Calculated properties

monoclinic C₄H₇BrINS₂ [Cc, No. 9], -3% uniaxial strain along [100] / HSE06+D3 / lattice parameter a: 15.26 Å / lattice parameter b: 5.910 Å / lattice parameter c: 12.28 Å / calculated density: 2.433 g/cm^3 / ⟨d_NN⟩: 1.389 Å / shortest S nearest-neighbour distance: 1.692 Å [measured: C4H7BrINS2 (Cc): a = 15.687, b = 5.807, c = 12.675 Å (293 K, X-ray diffraction, on the paper's own axes)]
triclinic C₈H₅ClN₄ [P1̄, No. 2] / r2SCAN+D3(BJ) / lattice parameter a: 3.691 Å / lattice parameter b: 9.877 Å / lattice parameter c: 11.27 Å / calculated density: 1.612 g/cm^3 / ⟨d_NN⟩: 1.218 Å [measured: a = 3.755, b = 10.098, c = 11.314 Å (187 K, X-ray diffraction, on the paper's own axes)]
Ni4Co2AuIn3 [Pm], -0.75% biaxial strain in the (001) plane / DFT (PBEsol) / lattice parameter a: 5.091 Å / lattice parameter b: 3.989 Å / lattice parameter c: 7.410 Å / calculated density: 9.893 g/cm^3 / ⟨d_NN⟩: 2.447 Å / shortest Co nearest-neighbour distance: 2.342 Å
rhombohedral GaAl₆P₄As₃ [R3m, No. 160], +0.8% biaxial strain in the (0001) plane / HSE06 hybrid DFT / lattice parameter a: 3.961 Å / lattice parameter c: 67.09 Å / calculated density: 3.170 g/cm^3 / ⟨d_NN⟩: 2.396 Å / shortest As nearest-neighbour distance: 2.436 Å / maximum first-shell As–neighbour separation r_max: 2.455 Å
MnP-type RhGe / r2SCAN meta-GGA / lattice parameter a: 5.658 Å / lattice parameter b: 3.328 Å / lattice parameter c: 6.425 Å / calculated density: 9.638 g/cm^3 / ⟨d_NN⟩: 2.475 Å / shortest Rh nearest-neighbour distance: 2.475 Å [measured: a = 5.704, b = 3.215, c = 6.504 Å (orthorhombic MnP-type, Pnma setting, single crystal X-ray diffraction, on the paper's own axes), density 9.7 g/cm³ (orthorhombic)]
monoclinic GaV₂Cl₆ [C2/m, No. 12] / r2SCAN+rVV10 / lattice parameter a: 11.51 Å / lattice parameter b: 3.630 Å / lattice parameter c: 10.37 Å / calculated density: 3.152 g/cm^3 / ⟨d_NN⟩: 2.449 Å / β (conventional cell): 110.8 degrees
trigonal TaZrS₂Te₂ [P3m1, No. 156], -1.2% uniaxial strain along [1-100] / r2SCAN+D3(BJ) / lattice parameter a: 3.632 Å / lattice parameter c: 12.80 Å / calculated density: 6.666 g/cm^3 / ⟨d_NN⟩: 2.620 Å / shortest S nearest-neighbour distance: 2.491 Å / maximum first-shell S–neighbour separation r_max: 2.530 Å
C14 YOs2 [P63/mmc], +2.4% biaxial strain in the (0001) plane / r2SCAN meta-GGA / lattice parameter a: 5.398 Å / lattice parameter c: 8.621 Å / calculated density: 14.33 g/cm^3 / ⟨d_NN⟩: 2.780 Å / shortest Y nearest-neighbour distance: 3.110 Å / maximum first-shell Y–neighbour separation r_max: 3.320 Å [measured: unstrained YOs2 (MgZn2 type, P63/mmc): a = 5.303, c = 8.786 Å]
hexagonal ordered Ba₀.₅Sr₀.₅O [P6̄m2, No. 187] / DFT (PBEsol) / lattice parameter a: 3.635 Å / lattice parameter c: 6.366 Å / calculated density: 5.856 g/cm^3 / ⟨d_NN⟩: 2.613 Å / shortest O nearest-neighbour distance: 2.592 Å / maximum first-shell O–neighbour separation r_max: 2.678 Å
monoclinic Co₇Ti₃ [C2/m, No. 12], at 2.5 GPa / r2SCAN meta-GGA / lattice parameter a: 13.01 Å / lattice parameter b: 3.589 Å / lattice parameter c: 4.997 Å / calculated density: 8.151 g/cm^3 / ⟨d_NN⟩: 2.436 Å / shortest Ti nearest-neighbour distance: 2.380 Å
cubic Pd₂HfMg [Fm3̄m, No. 225] / r2SCAN meta-GGA / lattice parameter a: 6.477 Å / calculated density: 10.16 g/cm^3 / ⟨d_NN⟩: 2.805 Å
rhombohedral PbGaAlBr₆ [R3, No. 146] / r2SCAN+D3(BJ) / lattice parameter a: 6.847 Å / lattice parameter c: 22.26 Å / calculated density: 4.318 g/cm^3 / ⟨d_NN⟩: 2.449 Å / shortest Al nearest-neighbour distance: 2.325 Å / maximum first-shell Al–neighbour separation r_max: 2.435 Å
wurtzite AlAs, -2% uniaxial strain along [0001] / DFT (PBEsol) / lattice parameter a: 4.025 Å / lattice parameter c: 6.456 Å / calculated density: 3.736 g/cm^3 / ⟨d_NN⟩: 2.444 Å / shortest Al nearest-neighbour distance: 2.444 Å / maximum first-shell Al–neighbour separation r_max: 2.453 Å [measured: unstrained AlAs (phase not stated): density 3760 kg/m³ (4 K)]
orthorhombic Si₂Te [Cmcm, No. 63] / r2SCAN+rVV10 / lattice parameter a: 3.977 Å / lattice parameter b: 20.37 Å / lattice parameter c: 3.832 Å / calculated density: 3.933 g/cm^3 / ⟨d_NN⟩: 2.418 Å
hexagonal YbCsSe₂ [P6₃/mmc, No. 194] / HSE06 hybrid DFT / lattice parameter a: 4.172 Å / lattice parameter c: 16.60 Å / calculated density: 6.156 g/cm^3 / ⟨d_NN⟩: 3.027 Å [measured: a = 4.148 Å (single crystal, 298 K, single-crystal X-ray diffraction)]
triclinic AsSI [P1̄, No. 2] / rVV10 / lattice parameter a: 4.009 Å / lattice parameter b: 6.737 Å / lattice parameter c: 7.125 Å / calculated density: 4.364 g/cm^3 / ⟨d_NN⟩: 2.529 Å
hcp Ni [P6₃/mmc, No. 194] / r2SCAN meta-GGA / lattice parameter a: 2.446 Å / lattice parameter c: 4.074 Å / calculated density: 9.236 g/cm^3 / ⟨d_NN⟩: 2.446 Å / shortest Ni nearest-neighbour distance: 2.446 Å / maximum first-shell Ni–neighbour separation r_max: 2.479 Å [measured: a = 2.5, c = 4.09 Å (hexagonal, condensed from nickel vapour); Ni (cubic, Fm-3m): density 8.9 g/cm³ (293 K)]
orthorhombic Mn₂B [Fddd, No. 70], +3% biaxial strain in the (100) plane / r2SCAN meta-GGA / lattice parameter a: 4.029 Å / lattice parameter b: 7.290 Å / lattice parameter c: 14.59 Å / calculated density: 7.483 g/cm^3 / ⟨d_NN⟩: 2.123 Å / shortest B nearest-neighbour distance: 2.082 Å [measured: unstrained Mn2B (orthorhombic, FeCrB type, Fddd): density 7.19 g/cm³ (single crystal, X-ray diffraction)]
orthorhombic Pt₇Mn [Cmmm, No. 65], -1.5% biaxial strain in the (001) plane / DFT (PBEsol) / lattice parameter a: 5.397 Å / lattice parameter b: 10.91 Å / lattice parameter c: 3.968 Å / calculated density: 20.19 g/cm^3 / ⟨d_NN⟩: 2.674 Å / shortest Pt nearest-neighbour distance: 2.652 Å
orthorhombic In₆AgZnAu₄Y₄Ca₂ [Imm2, No. 44] / r2SCAN meta-GGA / lattice parameter a: 7.699 Å / lattice parameter b: 13.62 Å / lattice parameter c: 7.852 Å / calculated density: 8.413 g/cm^3 / ⟨d_NN⟩: 2.925 Å
tetragonal Cu₈Pd [I4/mmm, No. 139] / r2SCAN meta-GGA / lattice parameter a: 7.679 Å / lattice parameter c: 3.633 Å / calculated density: 9.530 g/cm^3 / ⟨d_NN⟩: 2.512 Å / shortest Pd nearest-neighbour distance: 2.589 Å / maximum first-shell Pd–neighbour separation r_max: 2.595 Å
Hf2Ti2SnS10 [C2/m], at 4 GPa / r2SCAN+D3(BJ) / lattice parameter a: 21.34 Å / lattice parameter b: 3.496 Å / lattice parameter c: 8.183 Å / calculated density: 5.072 g/cm^3 / ⟨d_NN⟩: 2.442 Å / shortest Sn nearest-neighbour distance: 2.506 Å
monoclinic AlCu₂Ag [Pm, No. 6] / r2SCAN meta-GGA / lattice parameter a: 4.543 Å / lattice parameter b: 2.779 Å / lattice parameter c: 8.943 Å / calculated density: 7.866 g/cm^3 / ⟨d_NN⟩: 2.582 Å / β (conventional cell): 101.6 degrees
tetragonal Ti₂Pb₃O₅F₄ [I4/mmm, No. 139], at 8 GPa / r2SCAN meta-GGA / lattice parameter a: 3.862 Å / lattice parameter c: 22.79 Å / calculated density: 8.532 g/cm^3 / ⟨d_NN⟩: 2.136 Å / shortest O nearest-neighbour distance: 1.914 Å / maximum first-shell O–neighbour separation r_max: 1.932 Å